First-principles data

Al3PAs2 in Cm; GGA-PBE; V/N 23 Å³ per atom
rhombohedral gallium aluminum oxide Ga$_3$AlO$_6$ in R3; DFT-LDA; V/N 9 Å³ per atom
Mo4Se7S in R3m; PBE+D3(BJ); V/N 19 Å³ per atom
TiMnSi2 in Pmn21; PET-OMat-S (machine-learned potential); V/N 13 Å³ per atom
tetragonal barium copper oxide BaCu$_2$O$_2$ in I4$_1$/amd; PBEsol+U; V/N 16 Å³ per atom [lab value: volume 16.48 Å³/atom (diffraction)]
trigonal Mg$_3$ZnSiGeO$_8$ in P3m1; MACE-MPA-0+D3(BJ) (machine-learned potential); V/N 11 Å³ per atom
rhombohedral Sb$_2$Te$_3$ in R$\bar{3}$m; PBE+D3; V/N 33 Å³ per atom [lab value: volume 31.24 Å³/atom (diffraction)]
monoclinic Sn$_4$S$_5$TeSe$_2$ in Cm; PET-OMat-S (machine-learned potential); V/N 26 Å³ per atom
CdO in Fm-3m; optB88-vdW; V/N 13 Å³ per atom [lab value: volume 12.94 Å³/atom (diffraction)]
6R-CaSi$_2$ in R$\bar{3}$m; PET-OMat-S (machine-learned potential); V/N 22 Å³ per atom [lab value: CaSi2 (P-3m1): volume 22.25 Å³/atom (diffraction)]
MgCdCu4Si2Se8 in Pm; GGA-PBEsol; V/N 22 Å³ per atom
Hf2ZrS4TeSe in Cm; DFT-LDA; V/N 23 Å³ per atom
B11 TiCu; SevenNet-0 (machine-learned potential); V/N 14 Å³ per atom [lab value: volume 14.22 Å³/atom (diffraction)]
orthorhombic Ca$_3$SiO in Imma; SevenNet-0 (machine-learned potential); V/N 21 Å³ per atom [lab value: Ca3SiO (Pnma): volume 20.98 Å³/atom (diffraction)]
monoclinic SbGaSe$_2$Te in Cm; rev-vdW-DF2; V/N 26 Å³ per atom
tetragonal Mg-Cd-Cu compound Mg$_3$CdCu$_8$ in P$\bar{4}$m2; GGA-PBEsol; V/N 14 Å³ per atom